First-principles data

Within r2SCAN, YScPdCu (Amm2) is found to have a lattice constant a of 4.418 Å, a lattice constant b of 3.561 Å, a lattice constant c of 10.21 Å, a density of 6.280 g/cm³ and a mean distance to the nearest neighbour of 2.770 Å.
Mg₂Cd₃S₃Te₂ (R3m) (-0.8% uniaxial strain along [11-20]) was studied in HSE06, where its lattice constant a equals 4.302 Å, its lattice constant c equals 53.05 Å, its density equals 4.344 g/cm³, its mean distance to the nearest neighbour equals 2.570 Å, its shortest distance from S to its first shell of neighbours equals 2.447 Å and its longest distance from S to its first shell of neighbours equals 2.598 Å.
Ti₂MoAlN₂ (Imm2) (at 8 GPa) was studied in r2SCAN, where its lattice constant a equals 4.096 Å, its lattice constant b equals 4.112 Å, its lattice constant c equals 8.222 Å, its density equals 5.917 g/cm³, its mean distance to the nearest neighbour equals 1.996 Å and its shortest distance from Ti to its first shell of neighbours equals 2.019 Å.
Within HSE06, ordered CdS₀.₇₅Te₀.₂₅ (Cm) (-1.5% uniaxial strain along [100]) is found to have a lattice constant a of 15.57 Å, a lattice constant b of 4.309 Å, a lattice constant c of 7.396 Å, a density of 5.061 g/cm³, a mean distance to the nearest neighbour of 2.584 Å and a shortest distance from S to its first shell of neighbours of 2.535 Å.
Sn₂S₂SeTe (P3m1) was studied in rVV10, where its lattice constant a equals 3.885 Å, its lattice constant c equals 12.28 Å, its density equals 5.257 g/cm³ and its mean distance to the nearest neighbour equals 2.742 Å.
Within r2SCAN, TaNiCu (P6̄m2) is found to have a lattice constant a of 4.155 Å, a lattice constant c of 2.630 Å, a density of 12.80 g/cm³ and a mean distance to the nearest neighbour of 2.476 Å.
Within r2SCAN, KInMo2O8 (P-3m1) is found to have a lattice constant a of 5.835 Å, a lattice constant c of 7.219 Å, a density of 3.696 g/cm³, a mean distance to the nearest neighbour of 1.877 Å and a mean distance from Mo to its 4 nearest neighbours of 1.764 Å.
B₃As₂Sb (I4̄m2) was studied in r2SCAN, where its lattice constant a equals 3.495 Å, its lattice constant c equals 14.88 Å, its density equals 5.558 g/cm³, its mean distance to the nearest neighbour equals 2.121 Å, its shortest distance from As to its first shell of neighbours equals 2.098 Å and its longest distance from As to its first shell of neighbours equals 2.108 Å.
ordered Ba₀.₂₅Sr₀.₇₅S (Cmmm) was studied in r2SCAN, where its lattice constant a equals 8.694 Å, its lattice constant b equals 12.29 Å, its lattice constant c equals 4.341 Å, its density equals 3.784 g/cm³, its mean distance to the nearest neighbour equals 3.043 Å and its mean distance from Sr to its 6 nearest neighbours equals 3.053 Å.
Within PBEsol, Mg₄SnSb (P4/mmm) is found to have a lattice constant a of 4.776 Å, a lattice constant c of 6.848 Å, a density of 3.590 g/cm³ and a mean distance to the nearest neighbour of 2.917 Å.
La₂O₂Te (I4/mmm) was studied in r2SCAN, where its lattice constant a equals 4.128 Å, its lattice constant c equals 13.15 Å, its density equals 6.486 g/cm³, its mean distance to the nearest neighbour equals 2.626 Å and its mean distance from Te to its 22 nearest neighbours equals 3.875 Å. Measurements on it find a = 4.113, c = 13.08 Å (diffraction).
HfZrTi₂N₄ (Cmmm) was studied in r2SCAN, where its lattice constant a equals 6.258 Å, its lattice constant b equals 8.826 Å, its lattice constant c equals 3.128 Å, its density equals 8.101 g/cm³ and its mean distance to the nearest neighbour equals 2.198 Å.
PbCdSn2Se4 (C2/m) was studied in HSE06, where its lattice constant a equals 13.95 Å, its lattice constant b equals 4.244 Å, its lattice constant c equals 7.397 Å, its density equals 6.729 g/cm³, its mean distance to the nearest neighbour equals 2.882 Å and its β of the conventional cell equals 100.4 °.
chalcopyrite AgGaS₂ (I4̄2d) was studied in r2SCAN, where its lattice constant a equals 5.750 Å, its density equals 4.668 g/cm³, its mean distance to the nearest neighbour equals 2.354 Å and its mean distance from Ag to its 4 nearest neighbours equals 2.553 Å. Experiment gives it a = 5.758, c = 10.306 Å (chalcopyrite) and a density of 4.58 g/cm³.
Within HSE06, AgBi3O6 (P2/m) is found to have a lattice constant a of 3.980 Å, a lattice constant b of 5.651 Å, a lattice constant c of 6.943 Å, a density of 8.980 g/cm³, a mean distance to the nearest neighbour of 2.125 Å and a β of the conventional cell of 100.3 °.
ScIrGa₂ (Cmcm) (+3% uniaxial strain along [010]) was studied in r2SCAN, where its lattice constant a equals 4.185 Å, its lattice constant b equals 9.926 Å, its lattice constant c equals 6.488 Å, its density equals 9.281 g/cm³, its mean distance to the nearest neighbour equals 2.615 Å and its shortest distance from Ga to its first shell of neighbours equals 2.540 Å.
In₂AlPSb₂ (Cm) (at 1 GPa) was studied in HSE06, where its lattice constant a equals 14.36 Å, its lattice constant b equals 4.362 Å, its lattice constant c equals 6.156 Å, its density equals 5.046 g/cm³, its mean distance to the nearest neighbour equals 2.527 Å and its shortest distance from Sb to its first shell of neighbours equals 2.655 Å.
Within r2SCAN, Pd₂Si (I4/mmm) is found to have a lattice constant a of 4.044 Å, a lattice constant c of 5.615 Å, a density of 8.713 g/cm³, a mean distance to the nearest neighbour of 2.462 Å and a mean distance from Pd to its 10 nearest neighbours of 2.690 Å. In experiments on Pd2Si (hexagonal, large cell, P-62m), the density is 9.46 g/cm³.
GeSi₅ (Imm2) (at 6 GPa) was studied in r2SCAN, where its lattice constant a equals 3.800 Å, its lattice constant b equals 11.39 Å, its lattice constant c equals 5.369 Å, its density equals 3.045 g/cm³, its mean distance to the nearest neighbour equals 2.316 Å and its shortest distance from Ge to its first shell of neighbours equals 2.346 Å.
Within HSE06+D3, BClBrI (P2₁/m) (at 1 GPa) is found to have a lattice constant a of 6.420 Å, a lattice constant b of 6.833 Å, a lattice constant c of 6.433 Å, a density of 3.387 g/cm³, a mean distance to the nearest neighbour of 1.863 Å and a shortest distance from B to its first shell of neighbours of 1.726 Å.
Within r2SCAN, BaAu₂Ga₂ (I4/mmm) (+2.25% uniaxial strain along [001]) is found to have a lattice constant a of 4.542 Å, a lattice constant c of 11.32 Å, a density of 9.535 g/cm³, a mean distance to the nearest neighbour of 2.814 Å, a shortest distance from Ga to its first shell of neighbours of 2.631 Å and a longest distance from Ga to its first shell of neighbours of 2.631 Å.
Within r2SCAN, SrGa₂B₂O₇ (R32) is found to have a lattice constant a of 4.939 Å, a lattice constant c of 24.95 Å, a density of 3.409 g/cm³, a mean distance to the nearest neighbour of 1.562 Å and a mean distance from Ga to its 4 nearest neighbours of 1.829 Å.
BaPt₂Au₄ (I4/mmm) was studied in r2SCAN, where its lattice constant a equals 7.080 Å, its lattice constant c equals 5.536 Å, its density equals 15.74 g/cm³ and its mean distance to the nearest neighbour equals 2.816 Å.
ThTl₂F₆ (P6̄2m) was studied in r2SCAN, where its lattice constant a equals 6.870 Å, its lattice constant c equals 3.842 Å, its density equals 7.981 g/cm³, its mean distance to the nearest neighbour equals 2.444 Å and its mean distance from Tl to its 9 nearest neighbours equals 2.916 Å.
Within r2SCAN, Ac₂PH₂Br (P3̄m1) is found to have a lattice constant a of 4.297 Å, a lattice constant c of 8.460 Å, a density of 6.961 g/cm³, a mean distance to the nearest neighbour of 2.721 Å and a mean distance from P to its 12 nearest neighbours of 3.198 Å.
Within r2SCAN, zinc-blende BeS (F-43m) is found to have a lattice constant a of 4.873 Å, a density of 2.358 g/cm³, a mean distance to the nearest neighbour of 2.110 Å, a shortest distance from S to its first shell of neighbours of 2.110 Å and a longest distance from S to its first shell of neighbours of 2.110 Å. Experimentally, it has a = 4.862 Å (zinc blende) and a density of 2.36 g/cm³ (cubic, 298 K).
CaAl2Si2-type BaCd₂As₂ (at 2 GPa) was studied in r2SCAN, where its lattice constant a equals 4.499 Å, its lattice constant c equals 7.633 Å, its density equals 6.355 g/cm³, its mean distance to the nearest neighbour equals 2.836 Å, its shortest distance from As to its first shell of neighbours equals 2.726 Å and its longest distance from As to its first shell of neighbours equals 2.807 Å. In the lab, BaCd2As2 (P-3m1) at ambient pressure shows a = 4.516 Å (powder, Guinier X-ray diffraction).
SrCaNI (P3̄m1) (-1% biaxial strain in the (0001) plane) was studied in r2SCAN, where its lattice constant a equals 3.867 Å, its lattice constant c equals 15.11 Å, its density equals 4.560 g/cm³, its mean distance to the nearest neighbour equals 2.747 Å, its shortest distance from Sr to its first shell of neighbours equals 2.606 Å and its longest distance from Sr to its first shell of neighbours equals 2.606 Å.
MgRu₂B₂ (P4/mbm) was studied in r2SCAN, where its lattice constant a equals 6.073 Å, its lattice constant c equals 2.870 Å, its density equals 7.785 g/cm³ and its mean distance to the nearest neighbour equals 2.189 Å.
MoRu₄Co (R3) (+0.8% biaxial strain in the (0001) plane) was studied in r2SCAN, where its lattice constant a equals 4.697 Å, its lattice constant c equals 12.66 Å, its density equals 11.51 g/cm³, its mean distance to the nearest neighbour equals 2.601 Å, its shortest distance from Co to its first shell of neighbours equals 2.595 Å and its longest distance from Co to its first shell of neighbours equals 2.713 Å.
Within HSE06, Cd₃In₂GaP₃Se₃ (Cm) is found to have a lattice constant a of 7.207 Å, a lattice constant b of 12.49 Å, a lattice constant c of 7.367 Å, a density of 5.119 g/cm³, a mean distance to the nearest neighbour of 2.509 Å and a β of the conventional cell of 109.0 °.
Within r²SCAN+D3(BJ), C2H3AgClN (P21/m) (at 4.5 GPa) is found to have a lattice constant a of 3.501 Å, a lattice constant b of 5.705 Å, a lattice constant c of 8.910 Å, a density of 3.467 g/cm³, a mean distance to the nearest neighbour of 1.380 Å and a shortest distance from Cl to its first shell of neighbours of 2.367 Å.